Q: What does AM05 give for skutterudite iridium triantimonide (-2.4% uniaxial strain along [111])?
A: The energy relative to the unstrained cell is 6.495 meV/atom and the uniaxial stress, positive in tension is -3.425 GPa.

Task: estimate the MACE-MPA-0 (machine-learned potential) result for CrMoC2 (R-3m) (-1% biaxial strain in the (0001) plane).
Answer: energy relative to the unstrained cell 2.846 meV/atom and mean in-plane stress, positive in tension -4.904 GPa

Task: estimate the PBE result for CdO₈W₂Zn (P2) (-1.6% uniaxial strain along [100]).
Answer: energy relative to the unstrained cell 1.332 meV/atom and uniaxial stress, positive in tension -1.979 GPa

Task: estimate the PET-OMat-S (machine-learned potential) result for CuPt-ordered GaP₀.₅As₀.₅ (R3m).
Answer: shear modulus (Hill average) 42.57 GPa, Young's modulus (Hill average) 105.0 GPa, elastic constant C11 128.7 GPa, elastic constant C12 37.51 GPa, elastic constant C13 29.51 GPa and elastic constant C33 140.5 GPa

Q: What does MACE-MPA-0+D3(BJ) (machine-learned potential) give for BaO₂STi (P4/mmm) (remark: without LO-TO splitting)?
A: The top optical phonon is 359 cm-1.

Q: What does PBE give for PtRb₂Si₂ (P3̄m1) (remark: doubtful: the gap is so narrow that the bands may be crossed or inverted)?
A: The calculated band gap is 0.14 eV.

In experiments on unstrained MoN (hexagonal, ordered, P63mc), the band gap is 0 eV (a metal, no gap).
Task: estimate the PBEsol result for NiAs-type molybdenum mononitride (P6₃/mmc) (+0.75% biaxial strain in the (0001) plane).
Answer: calculated band gap 0.00 eV

Q: What does r2SCAN give for a 2D slab of SSeZr (+2% biaxial strain in its plane)?
A: The mean electron mass is 0.51 m_e.

Task: estimate the r2SCAN result for NaZn2 (P6/mmm).
Answer: lowest optical phonon at the zone centre (negative if imaginary) 86.27 cm⁻¹

Q: What does PBEsol give for CNTiW (Cm)?
A: The density is 10.81 g/cm³, the mean distance to the nearest neighbour is 2.103 Å, the lattice constant a is 13.27 Å, the lattice constant b is 3.024 Å, the lattice constant c is 6.077 Å and the β of the conventional cell is 102.9 °.

Q: What does SevenNet-0 (machine-learned potential) give for AsGa₃P₂ (P3m1)?
A: The energy of formation is -0.40 eV/atom.

Q: What does MACE-MPA-0 (machine-learned potential) give for Ge₂HfO₈Zr (I4̄m2) (remark: without LO-TO splitting)?
A: The top optical phonon is 850 cm-1.

Experiment gives SiC (P63mc) a volume of 10.36 Å³/atom (6-layer polytype, diffraction).
Q: What does Tersoff (force field) give for 6H-silicon carbide?
A: The volume is 9.8 Å³/atom.

Task: estimate the PET-OMat-S (machine-learned potential) result for ordered Ge₀.₂₅Si₀.₇₅O₂ (P4̄).
Answer: volume 15.7 Å³/atom

Task: estimate the PBE+D3(BJ) result for Sb2GaP2As (Cm).
Answer: energy of formation 0.12 eV/atom

Q: What does PBEsol give for Co₂Si₆Zr (P3̄m1) (+1% biaxial strain in the (11-20) plane)?
A: The volume is 14.6 Å³/atom.